DFT results

At the MACE-MPA-0 (machine-learned potential) level, Pd2InAl3 (Fmm2) shows a bulk modulus of 97 GPa.

According to DFT (PBE), zinc-blende GaN (F-43m) has a bulk modulus of 183 GPa. Experiment gives GaN (wurtzite, P63mc) a bulk modulus of 187 GPa (high-pressure X-ray diffraction).

According to DFT (PBE), La₂SSe₂ (P6̄m2, No. 187) has a bulk modulus of 48 GPa.

According to DFT-LDA, zinc sulfide (P6₃/mmc, No. 194) has a bulk modulus of 109 GPa. When ZnS (phase not stated) is measured, the bulk modulus is 77.1 GPa.

At the PW91 level, fluorite-type strontium chloride shows a bulk modulus of 36 GPa. When it is measured, the bulk modulus is 34.3 GPa (195 K, from ultrasonic pulse-echo elastic constants).

At the DFT-LDA level, InAl₂P₃ (I4̄m2, No. 119) shows a bulk modulus of 83 GPa.

According to r2SCAN meta-GGA, AgCd (P6̄m2, No. 187) has a bulk modulus of 82 GPa.

At the PBEsol+D3 level, Ga2TeSe (P3m1) shows a bulk modulus of 30 GPa.

According to SevenNet-0 (machine-learned potential), Ag₃CuNi₂Sn₂ (P4̄m2, No. 115) has a bulk modulus of 103 GPa.

According to PBE+D3(BJ), ordered Cd₀.₅Mg₀.₅Cl₂ (C2/m, No. 12) has a bulk modulus of 21 GPa.

At the MACE-MPA-0 (machine-learned potential) level, CdCoTe₂ (P4̄m2, No. 115) shows a bulk modulus of 36 GPa.

According to SevenNet-0 (machine-learned potential), CuBaF₃ (Pm3̄m, No. 221) has a bulk modulus of 69 GPa.

According to MACE-MPA-0 (machine-learned potential), HfSiC₂ (P6₃mc, No. 186) (remark: doubtful: it relaxed to a cell whose proportions differ from the given one's by over 8%) has a bulk modulus of 154 GPa.

At the DFT (PBEsol) level, TaVC₂ (R3̄m, No. 166) shows a bulk modulus of 326 GPa.

According to PET-OMAD-S (machine-learned potential), ordered Hg₀.₅Cd₀.₅Se₀.₂₅S₀.₂₅Te₀.₅ (Pmm2, No. 25) has a bulk modulus of 46 GPa.

According to PET-OMAD-S (machine-learned potential), Zn3Hg3S3TeSe2 (P31m) has a bulk modulus of 57 GPa.

At the PBE+D3(BJ) level, 1T-zirconium diselenide (P3̄m1, No. 164) (on the lattice of SnSe2) shows a bulk modulus of 29 GPa.

According to PET-OMat-S+D3(BJ) (machine-learned potential), Zr₃Ge₃Si₆N₁₆ (P1, No. 1) has a bulk modulus of 155 GPa.

According to PET-OMat-S (machine-learned potential), CaSi₆ (Cmcm, No. 63) has a bulk modulus of 71 GPa.

At the DFT (PBEsol) level, GaBP₂ (P4̄m2, No. 115) shows a bulk modulus of 117 GPa.

According to PET-OMat-S (machine-learned potential), AsInP₂ (Cm, No. 8) has a bulk modulus of 37 GPa.

According to DFT (PBEsol), Zr₂HfN₃ (P3̄m1, No. 164) has a bulk modulus of 273 GPa.

At the DFT (PBEsol) level, ordered Na₀.₅Li₀.₅CuSe (P4mm, No. 99) shows a bulk modulus of 37 GPa.

According to PET-OMat-S (machine-learned potential), Nb3W3C5 (Cm) has a bulk modulus of 211 GPa.